compound  space group  method  remark  result  experimental value
SrPt4P6  C2/c  DFT (r2SCAN)  -  density 9.156 g/cm³; mean distance to the nearest neighbour 2.322 Å; lattice constant a 8.306 Å; lattice constant b 8.010 Å; lattice constant c 11.49 Å; β of the conventional cell 90.69 °  a = 8.252 Å (X-ray diffraction, on the paper's own axes)
Pd10InHgSe2  I4/mmm, No. 139  DFT (r2SCAN)  -  density 10.97 g/cm³; mean distance to the nearest neighbour 2.633 Å; lattice constant a 5.730 Å; lattice constant c 14.18 Å; mean distance from In to its 12 nearest neighbours 2.846 Å; mean distance from Hg to its 12 nearest neighbours 2.861 Å  -
HfZr3P3O  Immm, No. 71  DFT (r2SCAN)  -  density 6.951 g/cm³; mean distance to the nearest neighbour 2.499 Å; lattice constant a 7.226 Å; lattice constant b 7.245 Å; lattice constant c 10.24 Å; mean distance from Zr to its 6 nearest neighbours 2.561 Å  -
TaTi5Fe2  P-4m2  DFT (r2SCAN)  -  density 7.408 g/cm³; mean distance to the nearest neighbour 2.522 Å; lattice constant a 4.839 Å; lattice constant c 5.092 Å; mean distance from Ta to its 14 nearest neighbours 2.850 Å; mean distance from Ti to its 14 nearest neighbours 2.864 Å  -
MnPdPtO6  P312  r²SCAN+rVV10  -  density 7.546 g/cm³; mean distance to the nearest neighbour 1.947 Å; lattice constant a 5.224 Å; lattice constant c 4.212 Å; mean distance from Pd to its 6 nearest neighbours 2.012 Å; mean distance from Pt to its 6 nearest neighbours 2.017 Å  -
TiSnPtSe6  P312, No. 149  r²SCAN+rVV10  -  density 6.348 g/cm³; mean distance to the nearest neighbour 2.553 Å; lattice constant a 6.402 Å; lattice constant c 6.158 Å; mean distance from Sn to its 6 nearest neighbours 2.695 Å; mean distance from Ti to its 6 nearest neighbours 2.588 Å  -
Sc2Fe3RuC2P2  Cm, No. 8  DFT (r2SCAN)  -  density 6.091 g/cm³; mean distance to the nearest neighbour 1.983 Å; lattice constant a 10.47 Å; lattice constant b 3.516 Å; lattice constant c 6.586 Å; β of the conventional cell 90.88 °  -
Ca2Co2CuO5  Amm2, No. 38  DFT (r2SCAN)  -  density 4.817 g/cm³; mean distance to the nearest neighbour 2.014 Å; lattice constant a 3.204 Å; lattice constant b 3.824 Å; lattice constant c 19.22 Å; mean distance from Cu to its 4 nearest neighbours 1.920 Å  -
Ta3Ti2Ru7  P-3m1  DFT (r2SCAN)  -  density 11.91 g/cm³; mean distance to the nearest neighbour 2.626 Å; lattice constant a 5.176 Å; lattice constant c 8.087 Å; mean distance from Ti to its 6 nearest neighbours 2.966 Å; mean distance from Ta to its 6 nearest neighbours 2.810 Å  -
LiAg3Lu4Te8  P-3m1, No. 164  hybrid DFT (HSE06)  doubtful: the cell may not be fully relaxed  density 7.672 g/cm³; mean distance to the nearest neighbour 3.018 Å; lattice constant a 8.546 Å; lattice constant c 7.019 Å; mean distance from Li to its 6 nearest neighbours 3.008 Å; mean distance from Ag to its 6 nearest neighbours 3.029 Å  -
VCrMoMn3  I4/mmm, No. 139  DFT (r2SCAN)  doubtful: the cells may be in different spin or electronic states, so their differences needn't come from the stated change  density 6.937 g/cm³; mean distance to the nearest neighbour 2.638 Å; lattice constant a 4.262 Å; lattice constant c 19.17 Å; mean distance from Cr to its 8 nearest neighbours 2.704 Å; mean distance from Mo to its 8 nearest neighbours 2.704 Å  -
Mg2Zn3SSe4  P1, No. 1  DFT-PBEsol  -  density 4.254 g/cm³; mean distance to the nearest neighbour 2.415 Å; lattice constant a 5.705 Å; lattice constant b 6.948 Å; lattice constant c 6.998 Å; mean distance from Zn to its 4 nearest neighbours 2.421 Å  -